Computed values

Task: estimate the PBEsol result for AlIn₂P₂As (P3m1).
Answer: volume 24.5 Å³/atom

Task: estimate the r²SCAN result for Sn₃Ni₃In (Cm).
Answer: density 8.664 g/cm³, mean distance to the nearest neighbour 2.588 Å, lattice constant a 12.16 Å, lattice constant b 4.069 Å, lattice constant c 5.230 Å and β of the conventional cell 106.6 °

Task: estimate the PBEsol result for Sn₂Mo₁₅Se₁₉ (R-3c) (-1% biaxial strain in the (0001) plane).
Answer: lowest optical phonon at the zone centre (negative if imaginary) 27.60 cm⁻¹

Task: estimate the HSE06 result for FeCuBa₂O₃S (P4/nmm).
Answer: magnetic moment 0.62 μB/atom

Task: estimate the r²SCAN result for Pt₃Mg₂Si (R-3m) (on the lattice of Mg2Ni3Si).
Answer: mean distance to the nearest neighbour 2.449 Å and mean distance from the Pt site to its 12 nearest neighbours 2.603 Å

Task: estimate the HSEsol result for Sc4AuCu2Ga (R-3m).
Answer: calculated band gap 0.00 eV

Task: estimate the HSE06 result for MnPbSb2O8 (Cmmm).
Answer: formation energy -1.30 eV/atom

Task: estimate the N12 result for GaAl2N2As (P3m1) (+1.5% biaxial strain in the (10-10) plane, other dimensions held).
Answer: density of states within about 0.4 eV of the Fermi level 0.169 states/eV per atom

Q: What does r²SCAN give for ZnAlMn₂ (P4/mmm)?
A: The formation energy is -0.20 eV/atom.

Task: estimate the r²SCAN result for Ti2GaC MAX phase (P63/mmc) (+3% biaxial strain in the (11-20) plane).
Answer: volume 14.3 Å³/atom

Q: What does PBEsol give for In₂AgPdNi₂ (Amm2)?
A: The formation energy is -0.06 eV/atom.

Task: estimate the PBEsol result for ZrGeO₄ (R-3m).
Answer: elastic Debye temperature 496.6 K

Task: estimate the PBEsol+DMFT result for FeRh2Pt3 (Cm) (on the lattice of FeCo2Pt3).
Answer: calculated band gap 0.00 eV

Q: What does HSE06 give for ordered Ba₀.₂₅Ca₀.₇₅O (Pm-3m)?
A: The Poisson's ratio (Hill average) is 0.250, the longitudinal speed of sound in a polycrystal is 6.590 km/s, the transverse speed of sound in a polycrystal is 3.806 km/s and the elastic Debye temperature is 498.3 K.

Task: estimate the PBEsol result for Ba2MnVO6 (Fm-3m) (at 10 GPa).
Answer: density of states within about 0.2 eV of the Fermi level 0.208 states/eV per atom, spin polarisation near the Fermi level -61.18 % and largest spin moment on one atom 2.179 μB

Q: What does WC give for GaCoFeTi (F-43m)?
A: The density of states within about 0.2 eV of the Fermi level is 0.189 states/eV per atom and the mean Fermi velocity is 2.322 10⁵ m/s.

Q: What does r²SCAN give for Pt₃LuGe (P4mm)?
A: The formation energy is -0.95 eV/atom.

Task: estimate the SevenNet-0 (machine-learned potential) result for NiCoCaSi₂ (Imma).
Answer: formation energy -0.65 eV/atom

Task: estimate the r²SCAN result for CoTa₂ (I4/mcm).
Answer: volume 15.3 Å³/atom
Measurements on it find a volume of 15.49 Å³/atom (diffraction).

Task: estimate the LDA result for CaCu₃Te₄ (P-43m).
Answer: density of states within about 0.2 eV of the Fermi level 0.723 states/eV per atom

Q: What does LDA give for a two-dimensional (2D) nanosheet of Al₂Si₂P₃Br₃ (remark: doubtful)?
A: The electron affinity is 3.93 eV.

Task: estimate the r²SCAN result for Zn₂Hg₃Mg₂Te₇ (R3m) (-1.5% biaxial strain in the (10-10) plane).
Answer: lattice constant a 4.562 Å, lattice constant c 76.84 Å, density 6.116 g/cm³, mean distance to the nearest neighbour 2.733 Å, shortest distance from Zn to its first shell of neighbours 2.644 Å and longest distance from Zn to its first shell of neighbours 2.740 Å

Task: estimate the AM05 result for NaCl-type NpP.
Answer: density of states within about 0.2 eV of the Fermi level 3.393 states/eV per atom, mean Fermi velocity 0.925 10⁵ m/s, spin polarisation near the Fermi level 85.84 % and largest spin moment on one atom 3.325 μB
In experiments on it, the ordered moment is 1.8 μB (NaCl type, for Np, smaller of two moments in 3+3- structure).

Task: estimate the r²SCAN result for FeMg6Ge2 (P-62m) (-1.5% biaxial strain in the (11-20) plane) (remark: doubtful: the cells may be in different spin or electronic states, so their differences needn't come from the stated change).
Answer: energy relative to the unstrained cell 2.175 meV/atom